First-principles data

Task: estimate the DFT (PBEsol) result for ZrHf₂Y [Pmm2] (+1.2% uniaxial strain along [001]).
Answer: lattice constant a 3.238 Å, b lattice parameter 5.114 Å, unit-cell parameter c 5.734 Å, theoretical density 9.393 g/cc, mean distance to the closest neighbouring atom 3.145 Å and shortest Hf–neighbor distance in the first coordination shell 3.113 Å

In the lab, unstrained RbAlO2 (Fd-3m) shows a = 7.91 Å (diffraction).
Q: What does DFT (PBEsol) give for rubidium aluminate (RbAlO₂) [Fd3̄m] (+1.6% biaxial strain in the (111) plane)?
A: The lattice constant a is 8.142 Å, the theoretical density is 3.556 g/cc, the mean distance to the closest neighbouring atom is 2.151 Å, the shortest Al–neighbor distance in the first coordination shell is 1.747 Å, the longest Al–X distance (X = first-shell neighbor) is 1.768 Å and the (111) out-of-plane strain is -0.733 %.

Q: What does DFT (PBE) give for ordered PbS₀.₅Se₀.₅ [P4/mmm] (+2.4% biaxial strain in the (001) plane)?
A: The lattice constant a is 4.431 Å, the unit-cell parameter c is 6.078 Å, the theoretical density is 7.313 g/cc, the mean distance to the closest neighbouring atom is 3.039 Å, the shortest Pb–neighbor distance in the first coordination shell is 3.039 Å and the longest Pb–X distance (X = first-shell neighbor) is 3.133 Å.

Q: What does DFT (PBEsol) give for Ru6Ge2Si [P-6] (-1% biaxial strain in the (0001) plane)?
A: The lattice constant a is 6.076 Å, the unit-cell parameter c is 3.853 Å, the theoretical density is 10.51 g/cc, the mean distance to the closest neighbouring atom is 2.384 Å, the shortest Ru–neighbor distance in the first coordination shell is 2.292 Å and the longest Ru–X distance (X = first-shell neighbor) is 2.983 Å.

Task: estimate the DFT (PBEsol) result for MoRu [P-6m2] (-0.8% biaxial strain in the (0001) plane).
Answer: lattice constant a 2.718 Å, unit-cell parameter c 4.423 Å, theoretical density 11.56 g/cc, mean distance to the closest neighbouring atom 2.712 Å, shortest Mo–neighbor distance in the first coordination shell 2.712 Å and longest Mo–X distance (X = first-shell neighbor) 2.718 Å

Q: What does DFT (PBEsol) give for Al₅InN₅Sb [P3m1] (-2% biaxial strain in the (0001) plane)?
A: The lattice constant a is 3.104 Å, the unit-cell parameter c is 18.92 Å, the theoretical density is 4.646 g/cc, the mean distance to the closest neighbouring atom is 1.979 Å, the shortest Sb–neighbor distance in the first coordination shell is 2.851 Å and the longest Sb–X distance (X = first-shell neighbor) is 3.597 Å.

Task: estimate the DFT (PBEsol) result for Sn₂Ni₂CuAg₃ [Amm2].
Answer: lattice constant a 4.429 Å, b lattice parameter 5.822 Å, unit-cell parameter c 9.654 Å, theoretical density 9.897 g/cc and mean distance to the closest neighbouring atom 2.703 Å

Task: estimate the PBE+U result for Na8CrO6 [P63cm].
Answer: lattice constant a 6.368 Å and unit-cell parameter c 12.75 Å